Simulation summary

Within PBE, ZnCr2Se4 (Fd-3m, cubic) is found to have a V/N of 21.2 Å3/atom.
In experiments on Ba2GdInSe5 (Cmc21), the volume is 29.57 Å³/atom (153 K, diffraction). Ba2GdInSe5 (Cmc2_1, orthorhombic) was studied in RPBE, where its V/N equals 32.7 Å3/atom.
Experimentally, SrMoO4 (I41/a) has a volume of 14.59 Å³/atom (diffraction). Within HSEsol, tetragonal strontium molybdate(VI) is found to have a V/N of 14.2 Å3/atom.
Experiment gives Fe2BP3O12 (P63/m) a volume of 11.49 Å³/atom (293 K, diffraction). Within r2SCAN+D3, Fe2BP3O12 (P6_3/m, hexagonal) (remark: D3 may have made this false) is found to have a V/N of 11.4 Å3/atom.
L12 PdAu3 (Pm-3m) was studied in r2SCAN, where its V/N equals 16.8 Å3/atom.
Measurements on Cs3Cu2I5 (Pnma) find a volume of 42.61 Å³/atom (diffraction). Within PBE0, Cs3Cu2I5 (Pnma, orthorhombic) is found to have a V/N of 45.0 Å3/atom.
In the lab, KV2O4(IO3)3 (Ima2) shows a volume of 15.30 Å³/atom (293 K, diffraction). Within HSE06+D3, KV2O4(IO3)3 (Ima2, orthorhombic) is found to have a V/N of 14.5 Å3/atom.
In experiments on CsF (Fm-3m), the volume is 27.11 Å³/atom (diffraction). Within PET-OMat (a learned potential that was trained on PBE), at its own relaxed structure and not DFT's, rock-salt CsF (Fm-3m) is found to have a V/N of 28.6 Å3/atom.